First-principles data

OFR2 run on Y2TeS (R3m) finished: density of states within about 0.2 eV of the Fermi level = 0.179 states/eV per atom, mean Fermi velocity = 3.239 10⁵ m/s
HSE06 run on Zr2PdCu3Al2 (P3m1) finished: density of states within about 0.2 eV of the Fermi level = 0.269 states/eV per atom
PBEsol run on NbRu3Si4 (R3) finished: density of states within about 0.2 eV of the Fermi level = 0.532 states/eV per atom, shear modulus (Hill average) = 101.0 GPa, Young's modulus (Hill average) = 263.0 GPa, elastic constant C11 = 370.4 GPa, elastic constant C12 = 146.2 GPa, elastic constant C13 = 137.1 GPa
optB88-vdW run on LaTaNbCu2 (I-4m2), on the lattice of LaTaNbIr2 finished: density of states within about 0.2 eV of the Fermi level = 1.343 states/eV per atom
LDA run on Pt3TeS2Se3 (Cm), uniaxially strained by -1% along [010] finished: density of states within about 0.2 eV of the Fermi level = 0.173 states/eV per atom
HSE06 run on CaMg2Pd3 (P4/mmm), on the lattice of CaMg2Ag3 finished: density of states within about 0.2 eV of the Fermi level = 0.326 states/eV per atom
LDA run on MnAu2Ga (Fm-3m), +2.4% uniaxial strain along [110], other dimensions held finished: density of states within about 0.2 eV of the Fermi level = 0.450 states/eV per atom, mean Fermi velocity = 7.233 10⁵ m/s, spin polarisation near the Fermi level = -18.22 %, largest spin moment on one atom = 3.728 μB
TASK run on Cr2Se3 (R-3c) finished: density of states within about 0.2 eV of the Fermi level = 0.141 states/eV per atom, spin polarisation near the Fermi level = 99.71 %, largest spin moment on one atom = 3.477 μB; vs lab value: Cr2Se3 (R-3): ordered moment 2.6 μB (for Cr, 6.5 K, quoted from the magnetic structure study of Adachi et al.)
HSE06 run on Mo2Al3 (P4/m) finished: density of states within about 0.2 eV of the Fermi level = 0.479 states/eV per atom
AM05 run on Pb2SiGe3 (Cm) finished: density of states within about 0.2 eV of the Fermi level = 0.116 states/eV per atom
HSE12s run on Zr2InN (R-3m) finished: density of states within about 0.2 eV of the Fermi level = 0.391 states/eV per atom, mean Fermi velocity = 4.460 10⁵ m/s
LDA run on IrIn6 (P4/mmm), -1.5% biaxial strain in the (110) plane finished: density of states within about 0.2 eV of the Fermi level = 0.458 states/eV per atom
rVV10 run on MAX-phase Ti2AlN, uniaxially strained by -2% along [1-100] finished: density of states within about 0.2 eV of the Fermi level = 0.474 states/eV per atom
r2SCAN run on NiZnGa (P4_2/mmc) finished: density of states within about 0.2 eV of the Fermi level = 0.370 states/eV per atom, Drude plasma energy (mean over directions) = 6.398 eV, Drude plasma energy (in the basal plane) = 6.791 eV, Drude plasma energy (along c) = 5.528 eV, resistivity times mean free path, ρλ (mean over directions) = 10.29 10⁻¹⁶ Ω m², resistivity times mean free path, ρλ (in the basal plane) = 9.463 10⁻¹⁶ Ω m²
r2SCAN run on Nb2GaC (R3m) finished: density of states within about 0.2 eV of the Fermi level = 0.380 states/eV per atom, mean Fermi velocity = 4.956 10⁵ m/s
HSE12s run on SrRhSi6 (P4/mmm), at the lattice parameters of SrRhAl6 (remark: doubtful: a control may not isolate what it is meant to, or may not be quite as described) finished: density of states within about 0.2 eV of the Fermi level = 0.201 states/eV per atom